Calculated properties

Compound; Symmetry; Functional; Formation enthalpy [eV per atom]; experiment
tetragonal Fe5Si3; #140; DFT-r2SCAN; -0.24; Fe5Si3 (P63/mcm): formation enthalpy -245 kJ/mol (298 K)
monoclinic Sr3CaNi; #11; DFT-r2SCAN; 0.04; -
monoclinic C6H6O5S; #14; r2SCAN+rVV10; -0.49; -
monoclinic K2PbZn2Se4; #12; r2SCAN+rVV10; -0.99; -
tetragonal VCr7; #139; DFT-r2SCAN; 0.01; -
tetragonal Hf2PtAu3; #99; DFT-r2SCAN; -0.81; -
monoclinic Mg2Ag3Zn2; #12; DFT-r2SCAN; -0.11; -
orthorhombic MgCu14Si; #38; DFT-r2SCAN; 0.00; -
Zr3Ni6Ga2; Im-3m; DFT-r2SCAN; -0.55; -
rhombohedral Rb4NaPa3Te8; #166; r2SCAN+rVV10; -1.20; -
cubic Ce3SiCl3; #221; r2SCAN+rVV10; -1.84; -
cubic V3AlH3; #223; DFT-r2SCAN; -0.30; -
tetragonal Tl2CdSnS4; #121; r2SCAN+rVV10; -0.58; -
monoclinic CaNpO4 (calcium neptunate); #12; DFT-r2SCAN; -3.23; -
monoclinic Cu4Zn5Al; #12; DFT-r2SCAN; -0.08; -
trigonal InCrVF6; #149; r2SCAN+U; -2.73; -
tetragonal Ru2MnGa; #123; DFT-r2SCAN; -0.29; -
tetragonal Hf10VSnSb4; #97; DFT-r2SCAN; -0.48; -
rhombohedral KLuSe2; #166; r2SCAN+rVV10; -1.99; -
cubic ZrNiIrIn; #216; DFT-r2SCAN; -0.57; -
orthorhombic K4Cu3MgF12; #65; r2SCAN+U; -2.69; -
Sr2IrZn; R3m; r2SCAN+rVV10; -0.30; -
tetragonal TiFeRh6; #123; DFT-r2SCAN; -0.39; -
monoclinic Bi2OF4; #15; DFT-r2SCAN; -2.34; -
orthorhombic CsMnPaSe3; #63; r2SCAN+rVV10; -1.41; -
tetragonal LaSb (lanthanum antimonide); #123; r2SCAN+rVV10; -1.23; LaSb (Fm-3m): formation enthalpy -261.1 kJ/mol (300 K, direct-reaction isoperibol calorimetry)
rhombohedral Na2Ag3Zn; #166; DFT-r2SCAN; -0.09; -
rhombohedral La2ZnFeO6; #148; r2SCAN+U; -2.71; -
monoclinic NaNbOCl4; #5; r2SCAN+rVV10; -2.01; -
monoclinic Cs2SiPo3; #12; r2SCAN+rVV10; -0.63; -
rhombohedral Sr2Pd3Au; #166; DFT-r2SCAN; -0.70; -
orthorhombic Sm3Co6Sn5; #71; DFT-r2SCAN; -0.34; -